DFT results

At the PBEsol level, W₃B₂ in Cmmm shows a cell volume per atom of 11.4 A^3/atom.
In experiments on Cr2Ta (P63/mmc), the volume is 14.11 Å³/atom (diffraction). At the LDA level, Cr₂Ta in Fd3̄m shows a cell volume per atom of 13.1 A^3/atom.
In experiments on VF4 (P21/c), the volume is 12.83 Å³/atom (diffraction). According to r2SCAN+U+rVV10, VF4 in P21/c has a cell volume per atom of 12.1 A^3/atom.
At the r2SCAN level, ScSe₂ in C2/m shows a cell volume per atom of 24.4 A^3/atom.
According to r2SCAN, InGa3O4(OH)4 in Pm has a cell volume per atom of 8.8 A^3/atom.
According to r2SCAN, Ta₄LaCa₃C₂N₆ in R3̄m has a cell volume per atom of 12.7 A^3/atom.
According to r2SCAN+rVV10, Mg₄Se₃S in R3m has a cell volume per atom of 19.6 A^3/atom.
Experimentally, HgTe (F-43m) has a volume of 34.01 Å³/atom (diffraction). According to r2SCAN+rVV10, HgTe in F4̄3m has a cell volume per atom of 34.7 A^3/atom.